Simulation summary

According to HSEsol, a (010)-oriented IrPdSi₂ surface (Pmc2₁) (film 12.1 angstroms in thickness) has a calculated band gap of 0.0 eV. According to optB86b-vdW, a (001)-oriented Ni₄InSn₆ surface (I-42m) (film 9.4 angstroms in thickness) has a calculated band gap of 0.0 eV. At the DFT-HSE06 level, Mg₃ZnW₄O₁₆ (C2) shows a calculated band gap of 4.8 eV. According to HSE06+D3, Lu2CCl2 (R-3m) has a calculated band gap of 1.8 eV. At the DFT-r2SCAN level, a (110)-oriented AuCuSi surface (F-43m) (film 10.1 angstroms in thickness) shows a calculated band gap of 0.0 eV. According to DFT-HSE06, a (10-11)-oriented Ni₂H surface (P-3m1) (film 9.6 angstroms in thickness) has a calculated band gap of 0.0 eV. According to DFT-r2SCAN, MgCd3TeSe3 (R3m) has a calculated band gap of 1.4 eV. Experiment gives GeS0.25Se0.75 (alloy, Pnma) a band gap of 1.27 eV (nanostructure, diffuse reflectance). At the rev-vdW-DF2 level, a sheet of Ge4SSe3 (Cmc21) (2 layers) shows a calculated band gap of 1.1 eV. Experimentally, bulk CuGaSe2 (chalcopyrite, I-42d) has a band gap of 1.7 eV (298 K). At the DFT-r2SCAN level, a (110)-oriented chalcopyrite CuGaSe₂ surface (I-42d) (film 5.9 angstroms in thickness) shows a calculated band gap of 0.9 eV. According to vdW-DF-cx, a (010)-oriented Sn₆AsTe₃S₂ surface (C2/m) (film 19.1 angstroms in thickness) has a calculated band gap of 0.0 eV. According to HSE12, a (110)-oriented Ba₂CuZn surface (Amm2) (film 9.8 angstroms in thickness) has a calculated band gap of 0.0 eV. At the DFT (LDA) level, a (11-20)-oriented Cd₄ZnSeTe₄ surface (R3m) (film 8.9 angstroms in thickness) shows a calculated band gap of 1.4 eV. At the HSE12s level, Co₂Ge₃O₈ (C2/m) shows a calculated band gap of 4.4 eV. According to HSE12s, the (110) surface of Sc2HfIn3 (P4/mmm) (8.9 Å film) has a calculated band gap of 0.0 eV. According to DFT-PBEsol, Co₄Fe₃Ni (P-6m2) has a calculated band gap of 0.0 eV. At the DFT (LDA) level, a (010)-oriented V₂CuGa surface (P2₁/m) (film 6.2 angstroms in thickness) shows a calculated band gap of 0.0 eV. According to HSEsol+SOC, CaLaPdAu (F-43m) has a calculated band gap of 0.0 eV. According to HSE06+D3, ZrSn₂Se₆ (R-3) has a calculated band gap of 0.9 eV. According to MS-PBEl, NbCoP (Pnma) has a calculated band gap of 0.0 eV. At the DFT-HSE06 level, a (11-20)-oriented CsLiTlBi surface (R3m) (film 9.8 angstroms in thickness) shows a calculated band gap of 0.8 eV. At the DFT-HSE06 level, Ta₃V₃RhNi (R3) shows a calculated band gap of 0.0 eV. According to DFT-HSE06, a (001) surface slab of KNaZnSe₂ (film thickness ~8 Å, plane indexed on the ordered lattice, S replacing the outermost Se atoms) has a calculated band gap of 3.1 eV. According to DFT-HSE06, a (110)-oriented KAs₂ surface (C2/m) (film 13.7 angstroms in thickness) has a calculated band gap of 1.0 eV. At the DFT (LDA) level, the (111) surface of CmPd3 (Pm-3m) (7.1 Å film) (remark: not the ground state) shows a calculated band gap of 0.0 eV. According to DFT-HSE06, a (100) surface slab of LaRhSb₂ (film thickness ~13 Å, plane indexed on the ordered lattice, Lu replacing the outermost La atoms) has a calculated band gap of 0.0 eV. According to DFT-PBEsol, a (0001) surface slab of Ir₂In₃ (thickness t ≈ 11 Å) has a calculated band gap of 0.0 eV. At the HISS level, the (001) surface of Ta5Sb4 (I4/m) (7.0 Å film) shows a calculated band gap of 0.0 eV. According to DFT-HSE06, a (010)-oriented MgSnZn₂O₄ surface (Cm) (film 6.7 angstroms in thickness) has a calculated band gap of 3.2 eV. According to DFT-PBEsol, a (001) surface slab of IrBiO₄ (film thickness ~7 Å, plane indexed on the ordered lattice, P replacing the outermost Bi atoms) (remark: doubtful: the gap is so narrow that the bands may be crossed or inverted) has a calculated band gap of 0.1 eV. At the HSE12 level, a (100)-oriented ScNiSn surface (Pnma) (film 9.9 angstroms in thickness) shows a calculated band gap of 0.0 eV. At the DFT-r2SCAN level, ZnGeSe (P3m1) shows a calculated band gap of 0.0 eV. According to DFT-HSE06, a (100)-oriented Cs₂CaCl₂I₂ surface (I4/mmm) (film 10.8 angstroms in thickness) has a calculated band gap of 4.8 eV.